DFT results

Compound & Space group & Case & Theory & Cell volume per atom [Å3/atom] & lab value \\
\hline
Ce3Ni3Sb4 & I-43d & - & DFT-r2SCAN & 21.4 & - \\
LiMg$_5$Nb$_5$O$_{17}$(SO$_4$) & #1 & - & r2SCANh & 12.5 & - \\
Zn$_2$CoFe$_3$O$_8$ & #166 & - & r2SCAN+U & 10.7 & - \\
Bi2Mg4O9 & P-3c1 & - & DFT-r2SCAN & 11.7 & - \\
Ta7V3O20 & Cmmm & - & DFT-r2SCAN & 11.5 & - \\
K$_2$CdZnP$_2$ & #59 & - & DFT-r2SCAN & 25.9 & - \\
CsMg$_4$B$_3$N$_6$ & #71 & - & DFT-r2SCAN & 14.9 & - \\
Rh$_2$AgSn & #225 & - & DFT-r2SCAN & 15.9 & - \\
Ta$_{11}$Ru$_6$Hg$_2$ & #129 & - & DFT-PBEsol & 16.8 & - \\
Rh$_7$Sn & #225 & - & DFT-r2SCAN & 14.4 & - \\
Sr2Ca4Mn5TiO18 & P-3 & - & r2SCAN+U & 10.7 & - \\
Na$_2$Li$_9$Ti$_{19}$WB$_{48}$ & #183 & - & DFT-r2SCAN & 10.1 & - \\
Zr$_3$Fe$_3$SiP$_2$ & #189 & spin polarization neglected & DFT-r2SCAN & 14.1 & - \\
Li$_4$TeO$_5$ & #2 & - & DFT-HSE06 & 9.1 & volume 9.12 Å³/atom (diffraction) \\
Hf6Zn6N & Fd-3m & - & DFT-r2SCAN & 16.2 & - \\
Na$_2$S·5H$_2$O & #63 & - & r2SCAN+rVV10 & 9.4 & volume 9.79 Å³/atom (diffraction) \\
TlBi$_5$B$_{10}$O$_{24}$ & #6 & - & HSE06+D3 & 11.4 & - \\
KMnS$_2$ & #2 & - & DFT-r2SCAN & 25.9 & - \\
Sc2AsSe & R-3m & - & DFT-PBEsol & 19.8 & - \\
orthorhombic LaInO3 & Pnma & - & DFT-HSE06 & 14.0 & volume 13.97 Å³/atom (295 K, diffraction) \\
PrOs$_2$B$_2$ & #70 & - & DFT-r2SCAN & 15.2 & - \\
LiBeB$_5$As & #12 & - & r2SCAN+rVV10 & 9.4 & - \\
LuGa$_2$ & #74 & - & DFT-r2SCAN & 18.9 & - \\
SrAl2ThO6 & P4/mmm & - & DFT-r2SCAN & 10.7 & - \\